DFT results

Measurements on unstrained WO3 (P21/c) find a volume of 13.24 Å³/atom (diffraction). We ran DFT (PBEsol) on WO3 in P-421m (+1% biaxial strain in the (110) plane) and found that its volume is 14.1 Å3/atom.